Calculated properties

Task: estimate the HSE result for Li3O4V (P2/c, #13) (-2% uniaxial deformation along [010]).
Answer: calculated smallest direct gap 3.890 eV, energy relative to the unstrained cell 2.009 meV/atom and uniaxial stress, positive in tension -3.588 GPa
Experimentally, unstrained Li3O4V (Pmn21) has an optical gap of 3.87 eV (single crystal, UV-visible transmission edge).

Task: estimate the LAK result for AsBrTe (C2/m, #12) (in the TeAsI lattice).
Answer: mean electron effective mass 0.32 m_e

Task: estimate the BEEF-vdW result for La2Ni2O7 (Fd-3m, #227).
Answer: bulk modulus 148 GPa

Q: What does GAM give for Fe4TaW (P-3m1, #164)?
A: The density of states within about 0.4 eV of the Fermi level is 0.947 states/eV per atom, the spin polarisation near the Fermi level is 5.63 % and the largest spin moment on one atom is 2.641 μB.

Q: What does HSE give for Mg4O16Te3W (C2, #5)?
A: The lattice constant a is 9.383 Å, the lattice constant b is 11.23 Å, the lattice constant c is 6.695 Å, the density is 5.813 g/cm³, the mean distance to the nearest neighbour is 1.896 Å and the β of the conventional cell is 131.9 °.

Q: What does GGA-PBEsol give for Al4AsPSb2 (Cm, #8) (+3% uniaxial deformation along [001])?
A: The hole mass (harmonic mean over directions) is 0.311 m_e, the energy relative to the unstrained cell is 6.316 meV/atom and the uniaxial stress, positive in tension is 2.729 GPa.

Q: What does AK13 give for CsH7Y2 (Cmmm, #65)?
A: The hole mass (harmonic mean over directions) is 2.230 m_e.

Q: What does optB86b-vdW give for LiLuNiGe (F-43m)?
A: The mean electron effective mass is 0.53 m_e.